{"formula": "Ca2ScAgTe4", "sg": "P2/m", "xc": "r²SCAN", "mean atomic volume [Å^3/atom]": 29.6}
{"formula": "InAlS2", "sg": "Ima2", "xc": "r²SCAN", "mean atomic volume [Å^3/atom]": 24.0}
{"formula": "C1 Cs1 N4 O2", "sg": "P-1, #2", "expt.": "volume 15.01 Å³/atom (153 K, diffraction)", "xc": "r²SCAN", "mean atomic volume [Å^3/atom]": 15.2}
{"formula": "Ca1 Ga1 Ge1 Rh2", "sg": "P4/nmm, #129", "xc": "r²SCAN", "mean atomic volume [Å^3/atom]": 17.8}